Calculated properties

Task: estimate the r2SCAN result for chalcopyrite CuTlSe2.
Answer: calculated band gap 0.00 eV

Task: estimate the r²SCAN+rVV10 result for the (10-10) surface of MoRuP (space group P-62m) (10.5 Å film).
Answer: work function 4.14 eV

Task: estimate the r²SCAN+rVV10 result for CoNi(11-20) (space group R-3m, #166) (film 7.3 angstroms in thickness).
Answer: work function 4.39 eV

Task: estimate the revTPSS result for a neutral V_Ge center (4-fold site) in SnSi4C3Ge2 (space group P3m1, #156) (30-atom host supercell).
Answer: density of states within about 0.4 eV of the Fermi level 0.152 states/eV per atom

Task: estimate the PET-OMat-S (machine-learned potential) result for a Nb_Ti center in Hf3ZrTi2N6 (space group P-1, #2) (site fraction 1/4).
Answer: substitution energy 1.39 eV

Q: What does PBEsol give for a Zr_Nb center in NbRh (space group P4/mmm, #123) (site fraction 1/16)?
A: The density of states within about 0.4 eV of the Fermi level is 0.845 states/eV per atom.

Q: What does LDA give for a Bi_Ti center in ordered Hf0.5Ti0.5O2 (space group P2/c, #13) (25% Bi doping)?
A: The net spin moment of the cell is 0.943 μB and the largest spin moment on one atom is 0.181 μB.

Q: What does PBE give for a Fe_Al center (next to 8 Al and 4 Ta) in ordered Ta0.5Nb0.5Al3 (space group P4/mmm, #123) (site fraction 1/24)?
A: The lattice constant a is 3.851 Å, the lattice constant c is 8.590 Å, the mean distance from the doped site to its 12 nearest neighbours is 2.803 Å and the change in volume per atom is -0.279 %.

Q: What does PBE+D3(BJ) give for a neutral Se_Sn center (next to 3 S and 3 Se) in ordered SnS1.5Se0.5 (space group P3m1, #156) (24-atom host supercell)?
A: The mean outward shift of the defect site's first shell of neighbours is -0.021 Å and the largest shift of a host atom is 0.047 Å.

Task: estimate the PBE result for the (11-20) surface of Na3Li3Sb2 (space group P3m1) (12.7 Å film).
Answer: mean distance to the nearest neighbour 2.914 Å, distance between the film's outermost nuclei 11.09 Å and shortest distance between two atoms 2.717 Å

Task: estimate the PBEsol result for MnCoFe4O8 (space group F-43m, #216).
Answer: largest spin moment on one atom 3.975 μB

Q: What does PBEsol give for Rh3Al(0001) (space group P63/mmc, #194) (film 4.3 angstroms in thickness)?
A: The work function is 4.90 eV.

Task: estimate the HSE06@PBE result for Ga3YN4 (space group P3m1, #156).
Answer: calculated widest gap near the Fermi level 2.744 eV and calculated gap between filled and empty levels 2.744 eV

Task: estimate the PBE result for cubic Mg2Ge(111) (film 14.8 angstroms in thickness).
Answer: electron affinity 2.85 eV

Q: What does PW91 give for the (111) surface of fluorite CdF2 (space group Fm-3m) (19.0 Å film) (remark: doubtful: it includes the strain energy of another functional's geometry)?
A: The surface energy is 0.33 J/m2.

Task: estimate the SevenNet-0 (machine-learned potential) result for α-SnO (remark: doubtful: it includes the strain energy of another functional's geometry).
Answer: formation energy -1.32 eV/atom
In experiments on it, the formation enthalpy is -285.8 kJ/mol (298 K).

Q: What does r2SCAN give for beta-Sn3N4?
A: The lattice constant a is 8.857 Å, the lattice constant c is 3.439 Å, the density is 5.859 g/cm³, the mean distance to the nearest neighbour is 2.032 Å and the shortest distance between two atoms is 2.028 Å.
Measurements on Sn3N4 (γ, spinel, Fd-3m) find a density of 7.42 g/cm³.

Task: estimate the PBEsol result for the (100) surface of Ag3Sb (space group Pmmn) (7.2 Å film).
Answer: surface energy 0.66 J/m2

Q: What does LDA give for a nanosheet of HfTaS2Se2 (space group P2/m, #10) (1 ML)?
A: The work function is 5.23 eV.

Q: What does PBEsol give for HfSnO4(010) (space group P21/m, #11) (film 7.0 angstroms in thickness) (remark: doubtful: it includes the strain energy of another functional's geometry)?
A: The surface energy is 1.17 J/m2.

Task: estimate the r2SCAN result for CuSe2(100) (space group Pnnm, #58) (film 7.6 angstroms in thickness) (remark: doubtful: it includes the strain energy of another functional's geometry).
Answer: surface energy 0.51 J/m2

Task: estimate the PBE result for ordered Pb2Mo0.5W0.5O5 (space group Cm, #8).
Answer: mean distance from Mo to its 4 nearest neighbours 1.784 Å and mean distance from W to its 4 nearest neighbours 1.802 Å

Q: What does PBE give for 1T-SnSe2 (space group P-3m1)?
A: The calculated band gap is 0.36 eV.
Measurements on SnSe2 (P-3m1) find an optical gap of 1.21 eV (300 K, piezoreflectance).

Task: estimate the r2SCAN result for Te4Se5 (space group P1, #1) (remark: doubtful: it includes the strain energy of another functional's geometry).
Answer: formation energy 0.02 eV/atom